DFT results

crystal & space group & expt. & theory & remark & K$_{0}$ [GPa] \\
\hline
Cu$_{3}$AgCd$_{2}$Si$_{2}$Te$_{8}$ & No. 5 & - & PET-OMat-S (machine-learned potential) & - & 45 \\
Ti$_{6}$Pb$_{2}$O & No. 164 & - & PBEsol & - & 128 \\
Ag$_{4}$CuZn$_{5}$ & No. 123 & - & PET-MAD-S 1.6 (machine-learned potential) & - & 94 \\
Cd$_{2}$Zn$_{5}$S$_{5}$Se$_{2}$ & No. 160 & - & PET-OMat-S (machine-learned potential) & - & 59 \\
Li$_2$RbSbBr$_6$ & R$\bar{3}$, rhombohedral & - & PBEsol & - & 13 \\
Mg2Cd3SSe4 & R3m & - & PET-MAD-S 1.6 (machine-learned potential) & - & 50 \\
Ti$_{2}$WMoC$_{4}$ & No. 160 & - & PBEsol & - & 319 \\
TiPd$_{2}$Zn & No. 139 & - & PET-MAD-S 1.6 (machine-learned potential) & - & 144 \\
Zr$_{4}$IrGa & No. 97 & - & PBEsol & - & 136 \\
Pb$_{2}$AuI$_{7}$ & No. 2 & - & PBEsol & - & 14 \\
Sr$_{2}$NiF$_{6}$ & No. 164 & - & PET-OMat-S (machine-learned potential) & - & 78 \\
Mg$_{3}$La$_{3}$PdAu$_{2}$ & No. 189 & - & PBEsol & - & 65 \\
ZrS2 & Fd-3m & ZrS2 (P-3m1): bulk modulus 32.7 GPa (powder, synchrotron XRD without pressure medium) & r²SCAN & - & 44 \\
HoOH & No. 216 & - & MACE-MPA-0 (machine-learned potential) & - & 139 \\
RbAgH$_{2}$Br$_{4}$ & No. 23 & - & PET-MAD-S 1.6+D3(BJ) (machine-learned potential) & - & 15 \\
Zn6S2TeSe3 & P1 & - & PET-MAD-S 1.6 (machine-learned potential) & - & 62 \\
MnWIr$_{6}$ & No. 187 & - & r²SCAN & not the ground state & 333 \\
Ba2Ag3HgGa6 & P-6m2 & - & r²SCAN & - & 58 \\
CsRb$_{3}$Sn$_{4}$Bi$_{4}$ & No. 8 & - & PET-OMat-S+D3(BJ) (machine-learned potential) & - & 21 \\
ScCo$_{2}$Mg & No. 63 & - & r²SCAN & doubtful: the cells may be in different spin or electronic states, so their differences needn't come from the stated change & 116 \\
B$_{4}$As$_{3}$P & No. 215 & - & GFN1-xTB (tight binding) & - & 156 \\
Sr$_{2}$ZnO$_{3}$ & No. 15 & - & MACE-MPA-0 (machine-learned potential) & - & 73 \\
BaCu2Al & P63/mmc & - & PET-OMat-S (machine-learned potential) & - & 46 \\
VRuNiGa & No. 119 & - & MACE-MPA-0 (machine-learned potential) & - & 191 \\